First-principles data

At the PBEsol level, RuTi₂C₂N (#164) (remark: without LO-TO splitting) shows a top zone-centre optical mode of 637 cm⁻¹.
According to r2SCAN, YP (#225) (remark: without LO-TO splitting) has a top zone-centre optical mode of 237 cm⁻¹.
At the PET-OMAD-S (machine-learned potential) level, niggliite (PtSn) (at p = 2 GPa) (remark: without LO-TO splitting) shows a top zone-centre optical mode of 193 cm⁻¹.
When unstrained Mg2Si (Fm-3m) is measured, the highest zone-centre phonon is 267 cm⁻¹ (at 300 K). At the PBEsol+D3(BJ) level, beta-Mg₂Si (-2.25% isotropic strain within the (001) plane) (remark: without LO-TO splitting) shows a top zone-centre optical mode of 320 cm⁻¹.
According to PBEsol, KLaS2 (R-3m) (at 4.5 GPa) (remark: without LO-TO splitting) has a top zone-centre optical mode of 258 cm⁻¹.
According to PBEsol, MoWAl₆ (#123) (remark: without LO-TO splitting) has a top zone-centre optical mode of 383 cm⁻¹.
According to PBEsol, CuTlTe2 (I-42d) (remark: without LO-TO splitting) has a top zone-centre optical mode of 182 cm⁻¹.
According to PBEsol, RuCuAl₄ (#97) (remark: without LO-TO splitting) has a top zone-centre optical mode of 367 cm⁻¹.